DFT results

GGA-PBEsol predicts that Fe<sub>2</sub>CoPt<sub>3</sub>Ni<sub>2</sub> [No. 25] ((001) plane strained biaxially by +0.5%) (remark: doubtful) has a density of states within about 0.2 eV of the Fermi level of 0.761 states/eV per atom, a spin polarisation near the Fermi level of -52.35 % and an energy relative to the unstrained cell of 0.709 meV/atom.
GGA-PBE gives AuGa2 [Fm-3m] a density of states within about 0.2 eV of the Fermi level of 0.329 states/eV per atom, a mean Fermi velocity of 11.07 10⁵ m/s, a Drude plasma energy (mean over directions) of 7.464 eV and a resistivity times mean free path, ρλ (mean over directions) of 10.32 10⁻¹⁶ Ω m².
GGA-PBEsol gives a freestanding sheet of NbWS<sub>2</sub>Te<sub>2</sub> (biaxial in-plane strain ε = +1%) a density of states within about 0.2 eV of the Fermi level of 0.716 states/eV per atom.
GGA-PBE predicts that CoNiGeSi [No. 11] ((010) plane strained biaxially by +2%) has a density of states within about 0.2 eV of the Fermi level of 0.375 states/eV per atom.
GGA-PBEsol gives L12 AgAu<sub>3</sub> (remark: doubtful) a density of states within about 0.2 eV of the Fermi level of 0.263 states/eV per atom.
WC predicts that Na<sub>2</sub>Mg<sub>5</sub>Sn<sub>3</sub> [No. 139] has a density of states within about 0.2 eV of the Fermi level of 0.326 states/eV per atom.
LDA (VWN) gives Ni<sub>3</sub>Cu<sub>3</sub>Al<sub>2</sub> [No. 166] a density of states within about 0.2 eV of the Fermi level of 0.494 states/eV per atom.
GGA-PBE gives YAgGe [P-62m] (remark: doubtful: the k-mesh, or the interpolation on it, may be too coarse) a density of states within about 0.2 eV of the Fermi level of 0.142 states/eV per atom.
GGA-PBEsol gives beta-Sn [I41/amd] (+2% biaxial strain in the (001) plane, other dimensions held) a density of states within about 0.2 eV of the Fermi level of 0.495 states/eV per atom, a mean Fermi velocity of 12.54 10⁵ m/s, an energy relative to the unstrained cell of 8.735 meV/atom and a mean in-plane stress, positive in tension of 2.438 GPa.
GGA-PBE predicts that Ta2NbP3 [P-6] has a density of states within about 0.2 eV of the Fermi level of 0.402 states/eV per atom.
AM05 predicts that L21 Cu<sub>2</sub>NiSn has a density of states within about 0.2 eV of the Fermi level of 0.424 states/eV per atom and a mean Fermi velocity of 7.528 10⁵ m/s.
DFT-LDA gives MnSi2 [Fm-3m] a density of states within about 0.2 eV of the Fermi level of 1.076 states/eV per atom, a mean Fermi velocity of 3.458 10⁵ m/s and a largest spin moment on one atom of 0.000 μB.
PW91 gives LaPt [Cmcm] (on the lattice of LaAu) a density of states within about 0.2 eV of the Fermi level of 0.758 states/eV per atom and a mean Fermi velocity of 5.290 10⁵ m/s.
PBE+D3(BJ) predicts that VS<sub>2</sub> [No. 164] has a density of states within about 0.2 eV of the Fermi level of 0.687 states/eV per atom, a mean Fermi velocity of 3.399 10⁵ m/s and an energy relative to the Imma structure of -421.3 meV/atom.
WC gives PtCoB<sub>2</sub> [No. 119] a density of states within about 0.2 eV of the Fermi level of 0.276 states/eV per atom.
r2SCAN+rVV10 gives GeSb<sub>2</sub>S<sub>4</sub> [No. 166] a density of states within about 0.2 eV of the Fermi level of 0.364 states/eV per atom and an energy relative to the R3m structure of 139.2 meV/atom.
GGA-PBE gives TiMoGe [No. 189] a density of states within about 0.2 eV of the Fermi level of 0.868 states/eV per atom.
GGA-PBEsol gives SrTl<sub>2</sub> [No. 194] a density of states within about 0.2 eV of the Fermi level of 0.272 states/eV per atom.
DFT-LDA predicts that IrPtGe<sub>2</sub> [No. 31] (at a pressure of 12 GPa) has a density of states within about 0.2 eV of the Fermi level of 0.145 states/eV per atom.
DFT-LDA gives stannite-type Cu<sub>2</sub>MnSnS<sub>4</sub> a density of states within about 0.2 eV of the Fermi level of 0.165 states/eV per atom, a spin polarisation near the Fermi level of 20.78 % and a largest spin moment on one atom of 3.964 μB. Experiment gives it an ordered moment of 4.28 μB (for Mn, at 2 K, by neutron diffraction, on a single crystal).
GGA-PBEsol gives HfVCN [No. 160] a density of states within about 0.2 eV of the Fermi level of 0.439 states/eV per atom and a mean Fermi velocity of 4.099 10⁵ m/s.
DFT-LDA gives AgNiCu<sub>2</sub> [No. 166] (at the lattice parameters of CoNiCu<sub>2</sub>) a density of states within about 0.2 eV of the Fermi level of 0.457 states/eV per atom and a mean Fermi velocity of 6.061 10⁵ m/s.
GGA-PBE predicts that PbSi<sub>4</sub>Ge<sub>5</sub> [No. 119] (+2% biaxial (001) strain at constant perpendicular cell length) has a density of states within about 0.2 eV of the Fermi level of 0.066 states/eV per atom, an energy relative to the unstrained cell of 8.363 meV/atom and a mean in-plane stress, positive in tension of 2.674 GPa.
GGA-PBEsol gives LiTiZr<sub>2</sub> [No. 25] (at a pressure of 6 GPa) a density of states within about 0.2 eV of the Fermi level of 1.266 states/eV per atom and a mean Fermi velocity of 2.443 10⁵ m/s.